cubic Ti(SeO₃)₂ (space group Pa-3) / r2SCAN+rVV10 / volume 14.4 Å³ per atom; vs experiment: Ti(SeO3)2 (P21/c): volume = 13.75 Å³/atom (diffraction)